{"compound": "MgLaAg2Al", "space_group": "I-4m2", "system": "on the lattice of MgLaCu2Al", "method": "r2SCAN", "density of states within about 0.2 eV of the Fermi energy [states/eV per atom]": 0.770}
{"compound": "W2IrRu", "space_group": "P4/mmm", "method": "LDA", "remark": "without LO-TO splitting", "highest optical phonon frequency at Γ [1/cm]": 222}
{"compound": "KLiZnTe2", "space_group": "I-4m2", "method": "SOGGA", "modulus of rigidity (Hill average) [GPa]": 11.96, "Hill-averaged Young's modulus [GPa]": 30.85, "c11 [GPa]": 57.90, "c12 [GPa]": 7.56, "c13 [GPa]": 12.59}
{"compound": "SrBa3S4", "space_group": "Cmmm", "method": "PBEsol+D3", "calculated lowest direct bandgap [eV]": 2.130}
{"compound": "LiN3 (lithium azide)", "space_group": "R-3m", "measured": "LiN3 (C2/m): highest zone-centre phonon 2092 cm⁻¹ (infrared-active asymmetric azide stretch)", "method": "PBEsol", "remark": "without LO-TO splitting", "highest optical phonon frequency at Γ [1/cm]": 2239}
{"compound": "CsKAg2Te2", "space_group": "P-3m1", "method": "SevenNet-0+D3(BJ) (machine-learned potential)", "c44 [GPa]": 9.36, "Poisson's ratio (Voigt–Reuss–Hill average)": 0.284, "speed of sound (longitudinal, polycrystalline) [km s⁻¹]": 2.701, "polycrystalline shear wave velocity [km s⁻¹]": 1.482, "Debye temperature (elastic) [K]": 152.9}
{"compound": "Cs4Br2IClF4", "space_group": "Amm2", "method": "r²SCAN+SOC", "volume per atom [Å³ per atom]": 31.5}
{"compound": "TiPt2", "space_group": "Immm", "method": "PBEsol", "incompressibility [GPa]": 244}